Calculated properties

At the MACE-MPA-0 (machine-learned potential) level, tetragonal NbSe5Ta [I4mm, #107] shows a volume of 40.5 Å³ per atom.
As measured, InP (F-43m) has a Poisson's ratio of 0.36, a microindentation hardness of 435 kgf/mm² and a longitudinal speed of sound of 5.13 km/s. As measured, InP (zincblende, F-43m) has a transverse speed of sound of 3.1 km/s (300 K). At the PBE level, WZ indium(III) phosphide shows an elastic constant C33 of 120.2 GPa, an elastic constant C44 of 25.94 GPa, a Poisson's ratio (Hill average) of 0.278, a Vickers hardness (empirical estimate) of 4.693 GPa, a longitudinal speed of sound in a polycrystal of 4.697 km/s and a transverse speed of sound in a polycrystal of 2.605 km/s.
At the PBEsol level, RuMnO4 [Cmmm] (remark: doubtful) shows a density of states within about 0.2 eV of the Fermi level of 0.508 states/eV per atom, a spin polarisation near the Fermi level of 25.79 % and a largest spin moment on one atom of 2.328 μB.
In experiments on Er2Si2O7 (C2/m), the Young's modulus is 182 GPa (beta (type C), ceramic, 300 K, nanoindentation). At the CHGNet 0.3.0 (machine-learned potential) level, C-type erbium disilicate shows a shear modulus (Hill average) of 52.48 GPa, a Young's modulus (Hill average) of 139.5 GPa, a Poisson's ratio (Hill average) of 0.329, a longitudinal speed of sound in a polycrystal of 5.959 km/s, a transverse speed of sound in a polycrystal of 3.008 km/s and an elastic Debye temperature of 426.1 K.